Computed values

Compound  Space group  Case  Functional  Remark  Calculated VBM–CBM gap [eV]  experimental value
Zr3Ni4Ge2Si2  Immm  +3% biaxial strain in the (010) plane  r2SCAN  -  0.00  -
Au4CuBi4  I-42m  at 6 GPa  HSE06  -  0.00  -
Hg4Zn2S3Te3  P3m1  at 6 GPa  SOGGA  -  0.00  -
HgTe  F-43m  -1% biaxial strain in the (110) plane  PBEsol  -  0.00  unstrained HgTe (F-43m): band gap = 0 eV (a semimetal, at an unstated temperature)
InPbSb  P6_3mc  +1.5% biaxial strain in the (0001) plane  r2SCAN  -  0.00  -
KReF6  Fm-3m  +2% uniaxial strain along [110]  PBEsol  -  0.00  -
C3H6CrN2O6  P2_1/m  -  r2SCAN  -  1.55  -
Tl4HClBr2  P2/m  -  LDA  -  0.86  -
Mg5In  Amm2  -  BLYP  -  0.00  -
MgCdTe2  Pmc21  -  r2SCAN  -  2.06  -
ordered Hf0.75Zr0.25S0.5Se1.5  P3m1  -  GLLB-SC  -  1.11  -
orthorhombic BaSi2  Pnma  -  HSE06  -  1.37  band gap = 1.3 eV (orthorhombic BaSi2 type, 300 K, indirect)
VSn2S4Se2  P-3m1  -  HSE06+D3(BJ)  doubtful  0.37  -
ordered GeSe0.5Te0.5  Pmn2_1  +1.2% biaxial strain in the (010) plane  evGW0@r²SCAN  -  1.05  -
ordered Mg0.4Cd0.6Te  I-4m2  -  optB86b-vdW  -  1.20  Mg0.4Cd0.6Te (alloy, F-43m): band gap = 2.35 eV (film, 5 K)
Ti2AlC MAX phase  P63/mmc  +1% uniaxial strain along [0001]  r2SCAN  -  0.00  unstrained Ti2AlC (MAX phase, P63/mmc): band gap = 0 eV (a metal, no gap)
Mn5W4  P-3m1  -  PBEsol  -  0.00  -
WPd3Rh5  Imm2  -  HSEsol  -  0.00  -
Pb3In4O9  R32  on the lattice of Ba3In4O9  EV93  -  2.19  -
CoSn8  P-62m  -  r²SCAN+rVV10  -  0.00  -
Ge3S2Te4  P3m1  +0.5% biaxial strain in the (0001) plane  HSE06  -  0.00  -
Ca2SrAl2As4  C2/m  +6.75% shear strain between [001] and [010]  HSE06  -  0.58  -
V2RuIrRh8  C2/m  +3.6% shear strain between [100] and [010]  HSE06  -  0.00  -
ZrTaNb6  Amm2  -  HSEsol  -  0.00  -